Formula, Space group, Case, Method, Result
Zn3Ni2La, P6/mmm, -, r²SCAN, formation energy -0.35 eV per atom
ScTe, P63/mmc, (10-10) surface plane, r²SCAN+rVV10, surface energy 0.74 J/m²
Rh2NaO4, Pnma, "neutral O vacancy (V_O), O-rich chemical potentials", r²SCAN, formation energy 2.83 eV
Co6H, P-31m, -, r²SCAN, shear modulus 108 GPa; Young's modulus 278 GPa
Ge3Te4, R-3m, (01-15) surface plane, r²SCAN, work function 4.57 eV
SrNi4Bi12, Im-3, -, r²SCAN+rVV10, energy of the cheapest swap of two unlike atoms 1.27 eV
Al2CaO4, Pna21, -, "a hybrid's calculation of manganese's light (HSE06 ΔSCF on r²SCAN+U's structure, scaled to measurement)", energy of Mn²⁺'s emission 2.247 eV
TiZrPb2O6, I4mm, Tl replacing Pb (Tl_Pb), "r²SCAN, against HSE06's band edges", "defect's donor level, below the conduction-band bottom 2.71 eV; defect's deepest level, from the nearer band edge 0.69 eV; dopant acceptor level above the valence-band top 0.69 eV"
Y11Ni4Zn9, Cmmm, -, r²SCAN, mean energy of a set of vacancies 0.89 eV
PtScGe, Pnma, neutral Pt vacancy (V_Pt), r²SCAN, change of the net moment by a vacancy 0.00 μB
InAgTeSe, I212121, -, r²SCAN+rVV10, formation energy -0.40 eV per atom
6H-ZnBa3Sb2O9, -, -, "HSE06 with spin-orbit coupling where it matters, over all directions", mean electron effective mass 0.33 electron masses
Zr3CeO8, I-42m, -, r²SCAN, net magnetic moment 0.00 μB per atom
Au3Pt2, R-3m, -, r²SCAN, shear modulus 36 GPa; Young's modulus 101 GPa
In8Co2Tc, Cmmm, -, r²SCAN, shear modulus 42 GPa; Young's modulus 107 GPa
WAlSi, P3212, -, r²SCAN, formation energy -0.25 eV per atom
GaAg16Y15Se32, P1, -, revTPSS, volume 24.1 Å³ per atom
GaZn2CuS4, Cm, -, HSE06, calculated least direct gap 1.66 eV; calculated band gap with spin-orbit coupling 1.66 eV; density 4.17 g/cm³; energy above competing phases 30 meV/atom
Tl3SbO7, Cmcm, -, r²SCAN, shear modulus 43 GPa; Young's modulus 118 GPa
GdLi3I3Br3, Cm, -, HSE06, calculated band gap 3.85 eV
Ag8YLa7O16, R-3m, -, B3LYP, volume 19.7 Å³ per atom
DySiO, R-3m, -, vdW-DF3-opt2, formation energy -2.32 eV per atom
Al2GaP3, Cc, -, r²SCAN, "mean linear thermal expansion at 300 K in the full quasi-harmonic approximation by r2SCAN 4.0 10⁻⁶/K; share of the positive part of the expansion at 300 K that modes with a negative Grüneisen parameter cancel, by r2SCAN 17 %"
CuZrSiAs, P4/nmm, (103) surface plane, r²SCAN+rVV10, work function 4.31 eV